Simulation summary

YInAl2N4 (P4/mmm), on the lattice of ScInAl2N4 by GGA-PBEsol → modulus of rigidity (Hill average) 170.8 GPa, Young's modulus (Voigt–Reuss–Hill average) 427.4 GPa, c11 520.3 GPa, c12 176.4 GPa, c13 174.1 GPa
W2MoSnS8 (P-6m2) by GFN1-xTB (tight binding) (remark: doubtful: it relaxed to a cell whose proportions differ from the given one's by over 8%) → modulus of rigidity (Hill average) 26.75 GPa, Young's modulus (Voigt–Reuss–Hill average) 70.99 GPa, c11 192.9 GPa, c12 48.02 GPa, c13 19.44 GPa
wurtzite BeTe (P63mc, hexagonal) by PET-MAD-S 1.6+D3(BJ) (machine-learned potential) → c44 30.18 GPa, ν_VRH 0.232, aggregate compressional wave velocity VP 4.571 km s⁻¹, polycrystalline transverse sound velocity 2.701 km s⁻¹, Debye temperature from elastic constants 316.7 K
CdMn2SnO6 (R3), on the lattice of CoMn2SnO6 by AM05 → net magnetic moment μ 0.8 Bohr magnetons per atom
LiBiF6 (R-3) by GGA-PBEsol → average volume per atom 14 Å3/atom [experiment: volume = 13.55 Å³/atom (diffraction)]
BiGa2N3 (P3m1, trigonal) by DFT-LDA → density ρ 8.037 g cm⁻³, average nearest-neighbor distance 2.025 Å, a 3.255 Å, cell parameter along the c axis 17.59 Å, mean Bi-site bond distance (CN = 4) 2.322 Å
Si2TiZr (Pmm2, orthorhombic) by GGA-PBE → average volume per atom 16 Å3/atom
NaO6ScSn2 (C2/m, monoclinic) by GGA-PBE → computed band gap 1.9 eV
CaCoO2 (P4/mmm, tetragonal) by GGA-PBE → density of states within about 0.2 eV of the Fermi energy 0.754 states/eV per atom, Fermi-surface average of vF 2.754 10⁵ m/s, spin polarisation near the Fermi level -75.02 %, maximum local spin moment 1.761 μ_B
CuMgO4Zn2 (P3m1, trigonal) by WC → density of states within about 0.2 eV of the Fermi energy 0.405 states/eV per atom, spin polarisation near the Fermi level -40.73 %, maximum local spin moment 0.254 μ_B
AlAsInP (Pmm2, orthorhombic), -3% biaxial strain in the (001) plane by GGA-PBEsol → average volume per atom 23 Å3/atom
PbFe2SnO6 (P4/mmm) by GGA-PBE → net magnetic moment μ 0.6 Bohr magnetons per atom